Calculated properties

When Y2InGaO6 (P-6m2) is calculated with PBEsol, the calculated density is 5.775 g/cc, the nearest-neighbor distance averaged over all atoms is 2.059 Å, the lattice parameter a is 3.590 Å, the lattice constant c is 11.81 Å and the average distance from the Y site to its 6 nearest neighbors is 2.285 Å.
We ran rev-vdW-DF2 on Mo3VTe8 (P-6m2, #187) ((0001) plane strained biaxially by -3%) and found that its lattice parameter a is 3.439 Å, its lattice constant c is 28.42 Å, its calculated density is 7.754 g/cc, its nearest-neighbor distance averaged over all atoms is 2.706 Å, its minimum first-shell coordination distance d_min of Mo is 2.716 Å and its d_max from Mo to its first coordination shell is 2.717 Å.
We ran r²SCAN on FeCl3 (P63/mcm, #193) and found that its magnetization M is 1.21 μB per atom.
When an atomically thin sheet of PtSSe (biaxially strained in plane by +1.2%) is calculated with CHGNet 0.3.0 (machine-learned potential), the strain energy per atom is 1.494 meV per atom and the mean in-plane stress (σ_xx + σ_yy)/2 (negative in compression) is 0.464 N/m.
When TiHf2O6 (C222, #21) (under +2.4% shear between [100] and [010]) is calculated with HSEsol, the theoretical minimum direct band gap is 6.119 eV.
When NaCuS (P4/nmm) (+3% biaxial strain in the (001) plane) is calculated with r²SCAN (remark: without LO-TO splitting), the top zone-centre optical mode is 265 cm^-1.
In experiments on TaC (Fm-3m), the volume is 11.04 Å³/atom (diffraction). When TaC (P3m1, #156) is calculated with PBEsol, the volume per atom is 13.7 Å³ per atom.
Experiment gives Cu (Fm-3m) a transverse speed of sound of 2.25 km/s (torsion wave in bar) and a Debye temperature of 310 K (fcc, approximate, temperature dependent). We ran PBE on Cu and found that its polycrystalline transverse sound velocity is 2.444 km/s and its Debye temperature Θ_D from the average sound velocity is 358.5 K.